Simulation summary

Q: What does PET-OMat-S (machine-learned potential) give for Cu3SbTe4 [Pmm2] (Amm2 order)?
A: The mean atomic volume is 29 Å³ per atom.

Task: estimate the r2SCAN result for tetragonal Cu3AgPd5 [I-4m2].
Answer: formation enthalpy 0.2 eV per atom

Q: What does EAM (force field) give for orthorhombic PtPd2Al [Fmmm] (remark: doubtful; without LO-TO splitting)?
A: The highest phonon wavenumber at q = 0 (without LO–TO splitting) is 307 cm⁻¹.

Task: estimate the PET-OMat-S+D3(BJ) (machine-learned potential) result for kesterite Cu2ZnSnSe4 [I-4] (biaxially strained by +1.5% in the (110) plane).
Answer: E(ε) − E(0) 3.444 meV atom⁻¹ and average of the two in-plane principal stresses (tension taken as positive) 1.594 GPa

Task: estimate the HSE06 result for perovskite LaLuO3.
Answer: computed energy gap 6.4 eV
Experimentally, it has an optical gap of 5.6 eV (at an unstated temperature, on a single crystal).

Q: What does HSE06+D3 give for Kr [Fm-3m] (at 2 GPa)?
A: The photon energy at which the absorption coefficient reaches 10 μm⁻¹ is 9.508 eV, the reflectance R at λ = 589 nm is 3.883 %, the RI at 589 nm is 1.491, the k at 589 nm is 0.000, the RI at 193 nm is 1.590 and the k at 193 nm is 0.000.
Measurements on Kr (solid, Fm-3m) at ambient pressure find a refractive index of 1.367 (at 589 nm, 67 K).

Q: What does r2SCAN give for rhombohedral Cr2InC [R3m]?
A: The B0 is 179 GPa.

Q: What does r2SCAN give for orthorhombic PbHg2STe2 [Imm2] (keeping the PbCd2STe2 lattice) (remark: doubtful)?
A: The electron effective mass m* is 0.21 mₑ.